With N12, we obtain for WTi3C2N2 (R-3m, #166) a N(E) within ~0.2 eV of EF of 0.405 states/eV per atom.
Calculations on PbHgSeTe (P2/m) with LAK (remark: doubtful: it includes the strain energy of another functional's geometry) yield an E_f of -0.15 eV per atom.
Calculations on V4N3 (R-3m, #166) with PBEsol+DMFT yield a largest screened d-shell local moment in the paramagnetic phase of 0.386 μ_B, a maximum equal-time d-shell moment of 1.789 μ_B and a quasiparticle mass enhancement of 1.418.
With HSE, we obtain for Ni3Pt4Ir (I4/mmm, #139) a theoretical band gap of 0.00 eV.
With GGA-PBEsol, we obtain for Pt3Mn (P63/mmc, #194) (same cell size and shape as MnFe3) a mean distance to the closest neighbouring atom of 2.379 Å and an average distance from the Pt site to its 12 nearest neighbors of 2.423 Å.
Calculations on Fe3WSi2 (P4/mmm, #123) (at 3 GPa) with r2SCAN+rVV10 yield a N(E) within ~0.2 eV of EF of 0.398 states/eV per atom.
With r²SCAN, we obtain for Co3Ti3Si2Ge (P-6, #174) a cell volume per atom of 13.0 Å3/atom.
With rev-vdW-DF2, we obtain for VZrHfSe6 (R3, #146) an E_f of -1.09 eV per atom.
With LMBJ, we obtain for Ba4Zn2PNAs2 (Pm) (-1.5% biaxial strain in the (001) plane) a theoretical lowest direct bandgap of 1.085 eV.
Calculations on Zr5HfS6 (P-62m, #189) with HISS+SOC yield a cell volume per atom of 19.4 Å3/atom.
With GGA-PBEsol, we obtain for rutile tantalum dioxide (P42/mnm, #136) (-2.4% equibiaxial strain in (110)) a cell volume per atom of 11.3 Å3/atom. In the lab, unstrained TaO2 (I41/a) shows a volume of 11.31 Å³/atom (diffraction).
Calculations on NbMnO3 (R-3c, #167) (spin-restricted) with GGA-PBEsol yield a cell volume per atom of 11.1 Å3/atom.
Calculations on NbCoSr2O6 (Fm-3m, #225) with LDA yield a theoretical lowest direct bandgap of 0.840 eV.
With GGA-PBEsol, we obtain for Ga4AlNAs4 (R3m, #160) a cell volume per atom of 20.1 Å3/atom.
Calculations on CaPt4In2Sn (R-3m) with PET-OMat-S (machine-learned potential) (remark: doubtful: it relaxed to a cell whose proportions differ from the given one's by over 8%) yield an E_f of -0.54 eV per atom.
With revPBE0, we obtain for As4Se2S3 (C2/c) (-3.6% uniaxial strain along [100], other dimensions held) a photon energy at which the absorption coefficient reaches 10 μm⁻¹ of 2.739 eV, a reflectance R at λ = 589 nm of 28.24 %, a n at 589 nm of 3.268, a n at 193 nm of 2.256 and a k at 193 nm of 1.840.
Calculations on SrAg4Zn (P-6m2) (+3% biaxial strain in the (0001) plane) with r²SCAN yield a N(E) within ~0.2 eV of EF of 0.392 states/eV per atom, an elastic strain energy of 10.73 meV atom⁻¹ and an average of the two in-plane principal stresses (tension taken as positive) of 2.507 GPa.
Calculations on KNa2YCl6 (R3) (-3% biaxial strain in the (0001) plane) with GGA-PBEsol yield a cell volume per atom of 26.8 Å3/atom.
With PET-OMat-S (machine-learned potential), we obtain for SnSi3O8 (P2/m) a cell volume per atom of 9.1 Å3/atom.
With LDA, we obtain for Hg4Ba3Ge2 (C2/m, #12) (remark: doubtful: it includes the strain energy of another functional's geometry) an E_f of -0.59 eV per atom.
With HISS, we obtain for Cu2AgBa (R-3m, #166) a N(E) within ~0.2 eV of EF of 0.322 states/eV per atom and an avg. Fermi velocity vF of 6.875 10⁵ m/s.
Calculations on AgYSe2 (C2/m, #12) with r²SCAN yield a speed of sound (shear waves, polycrystal) of 1.808 km/s and an elastic-constant Debye temperature TD of 202.9 K.
Calculations on Ta2Co2AlAs (Pmm2) with MACE-MPA-0 (machine-learned potential) yield a cell volume per atom of 15.7 Å3/atom.
With GGA-PBEsol, we obtain for GaZnTiZr (I-4m2, #119) a theoretical band gap of 0.00 eV.
With AM05, we obtain for ZnSr3 (P4/mmm, #123) ((001) in-plane biaxial strain of +3%, no out-of-plane cell relaxation) a N(E) within ~0.2 eV of EF of 1.032 states/eV per atom and an avg. Fermi velocity vF of 3.231 10⁵ m/s.
With HSE, we obtain for PdTe5 (C2/m, #12) (+1% equibiaxial strain in (001)) a theoretical band gap of 0.00 eV.
With EAM (force field), we obtain for Co5Pd (P-3m1) (remark: without LO-TO splitting) an ω_max(Γ) of 306 cm⁻¹.
Calculations on Al5Cr2V2 (Immm, #71) (+2% equibiaxial strain in (001)) with optPBE-vdW yield a total magnetic moment per atom of 0.20 μB per atom.
With PET-MAD-S 1.6+D3(BJ) (machine-learned potential), we obtain for ordered Mg0.25Zn0.5Hg0.25Se (I-4, #82) a lowest optical phonon frequency at Γ (imaginary shown as negative) of 41.63 cm⁻¹.
With optB88-vdW, we obtain for ScZn2PN4 (I-4, #82) a hole conductivity effective mass (directional harmonic mean) of 1.399 mₑ.
With HSE, we obtain for WSe3O12 (C2) (-1% uniaxial strain along [001]) a theoretical lowest direct bandgap of 1.738 eV, an elastic strain energy of 0.915 meV atom⁻¹ and an applied uniaxial stress (σ > 0 for tension) of -2.790 GPa.
With r²SCAN, we obtain for Ti2Cr2C3 (C2/m) a cell parameter a of 10.12 Å, a b lattice parameter of 2.979 Å, a cell parameter along the c axis of 5.095 Å, a D_calc of 5.351 g/cc, a mean distance to the closest neighbouring atom of 1.994 Å and a β (conventional cell) of 107.8 degrees.